| Compound | Symmetry | System | Method | Result | experiment |
|---|---|---|---|---|---|
| In2O | #224 | - | vdW-DF | electronic density of states near the Fermi level (within about 0.2 eV) 0.743 states/eV per atom | - |
| Ga2InAsSb2 | #156 | +1.5% shear deformation between [0001] and [1-100] | DFT (LDA) | electronic density of states near the Fermi level (within about 0.2 eV) 0.077 states/eV per atom; energy relative to the unstrained structure 0.530 meV atom⁻¹; shear stress τ 0.405 GPa | - |
| hexagonal close-packed Re | - | pressure: 15 GPa | DFT-PBE | atomic volume 14.5 Å³/atom | Re (P63/mmc) at ambient pressure: volume = 14.71 Å³/atom (diffraction) |
| SbVSe4 | #187 | - | PBE+D3(BJ) | ρ 6.067 g/cc; mean distance to the closest neighbouring atom 2.653 Å; length of lattice vector a 3.469 Å; length of lattice vector c 12.84 Å; average distance from the Se site to its 3 nearest neighbors 2.653 Å | - |
| ordered Ge0.5Si0.5C | #186 | - | GW (G0W0 from PBE) | calculated smallest direct gap 4.495 eV | - |
| VW4C5 | P-6m2 | - | MACE-MPA-0 (machine-learned potential) | shear modulus (VRH average) 236.4 GPa; Hill Young's modulus EH 605.6 GPa; stiffness matrix element C11 777.3 GPa; stiffness matrix element C12 290.4 GPa; stiffness matrix element C13 278.9 GPa; stiffness matrix element C33 899.6 GPa | - |
| Ru11Mo | #155 | +1% [1-100] uniaxial strain | GFN1-xTB (tight binding) | atomic volume 14.6 Å³/atom | - |
| Sb4As3I3 | #12 | (001) plane strained biaxially by +2% | PBE+D3(BJ) | calculated VBM–CBM gap 0.00 eV | - |